Calculated properties

Within PET-OMAD-S (machine-learned potential), TaW3 in Cmmm, #65 (remark: without LO-TO splitting) is found to have a highest zone-center phonon frequency of 204 cm⁻¹. Within rev-vdW-DF2, rock-salt germanium monosulfide in Fm-3m, #225 is found to have a volume of 19.8 Å³ per atom. As measured, GeS (Pnma) has a volume of 20.48 Å³/atom (diffraction). Within LDA, AlB5N5P in P3m1, #156 is found to have a volume of 9.7 Å³ per atom. Ge2As2Te5 in P-3m1, #164 (under biaxial strain of +0.8% in the (0001) plane) was studied in HSE06@PBE, where its theoretical band gap equals 0.44 eV. Within optB88-vdW, HfSi in Fm-3m (remark: doubtful: it includes the strain energy of another functional's geometry) is found to have a formation energy of -0.54 eV per atom. Experimentally, HfSi (Pnma) has a formation enthalpy of -142 kJ/mol (298 K). YScGa2N4 in P2/m, #10 was studied in PET-OMat-S (machine-learned potential) (remark: without LO-TO splitting), where its highest zone-center phonon frequency equals 616 cm⁻¹. Within PBE, Au3AgSn4 in R3, #146 (under biaxial strain of +1% in the (0001) plane) is found to have a lattice constant a of 8.842 Å, a lattice constant c of 8.153 Å, a density of 10.59 g/cm³, a mean distance to the nearest neighbour of 2.902 Å, a shortest distance from Ag to its first shell of neighbours of 2.990 Å and a longest distance from Ag to its first shell of neighbours of 3.120 Å. Within PBE+D3(BJ), Ga3Se2S in Cm, #8 (remark: doubtful) is found to have a density of 4.702 g/cm³. Ba2RuNbO6 in Fm-3m, #225 was studied in MACE-MPA-0 (machine-learned potential) (remark: without LO-TO splitting), where its highest zone-center phonon frequency equals 684 cm⁻¹. CdZnTiSe4 in I-4, #82 was studied in revPBE (remark: doubtful: it includes the strain energy of another functional's geometry), where its formation energy equals -0.70 eV per atom. LiCuHgI4 in P222, #16 was studied in HSEsol, where its theoretical smallest direct gap equals 1.751 eV. NaCuSe in P4/nmm, #129 (uniaxial ε_[110] = +2%, ε_⊥ = 0) was studied in HSE06, where its theoretical band gap equals 1.21 eV. Within AM05, cobalt monoantimonide in P63/mmc, #194 (using the CoAs cell parameters) is found to have a net magnetic moment of 0.00 μB per atom. Within BLYP, ordered In0.6Ga0.2Sc0.2N in R3m, #160 is found to have a theoretical band gap of 0.45 eV. antimony selenide in Pnma, #62 (uniaxial ε_[001] = -4.5%, ε_⊥ = 0) was studied in PBE+D3(BJ), where its hole mass (harmonic mean over directions) equals 0.333 m_e, its energy relative to the unstrained cell equals 11.68 meV/atom and its uniaxial stress, positive in tension equals -3.262 GPa. Within PET-OMAD-S (machine-learned potential), SiO2 in P212121 (+1.5% biaxial strain in the (100) plane, other dimensions held) is found to have an energy relative to the unstrained cell of 1.060 meV/atom and a mean in-plane stress, positive in tension of 0.715 GPa. Within EAM (force field), CoPt2Cu in R3m, #160 is found to have a lowest optical phonon at the zone centre (negative if imaginary) of 60.50 cm⁻¹. magnesium chloride in Cmcm, #63 was studied in PBE+D3(BJ), where its volume equals 25.5 Å³ per atom. Experiment gives MgCl2 (P-3m1) a volume of 22.68 Å³/atom (diffraction). Within vdW-DF-C09, In2NSb in P-4m2, #115 is found to have an elastic constant C11 of 34.05 GPa, an elastic constant C12 of 94.96 GPa, an elastic constant C13 of 62.99 GPa, an elastic constant C33 of 68.80 GPa and an elastic constant C44 of 10.24 GPa. Within PBEsol, ordered Mg0.5Cd0.5S in P3m1, #156 (-1% uniaxial deformation along [11-20]) is found to have an energy relative to the unstrained cell of 0.407 meV/atom and a uniaxial stress, positive in tension of -0.498 GPa. Within PBEsol, ordered InP0.5Sb0.5 in R3m, #160 (at a pressure of 2 GPa) (remark: doubtful) is found to have a density of states within about 0.2 eV of the Fermi level of 0.060 states/eV per atom. Rb2PtI6 in Fm-3m was studied in r2SCAN (remark: doubtful), where its hole mass (harmonic mean over directions) equals 0.844 m_e. B2NP in R3m, #160 was studied in PBEsol, where its lowest optical phonon at the zone centre (negative if imaginary) equals 289.7 cm⁻¹. Within PBEsol, W3Pt2Al4 in C222, #21 (using the W3Cu2Al4 cell parameters) is found to have a density of states within about 0.2 eV of the Fermi level of 0.718 states/eV per atom.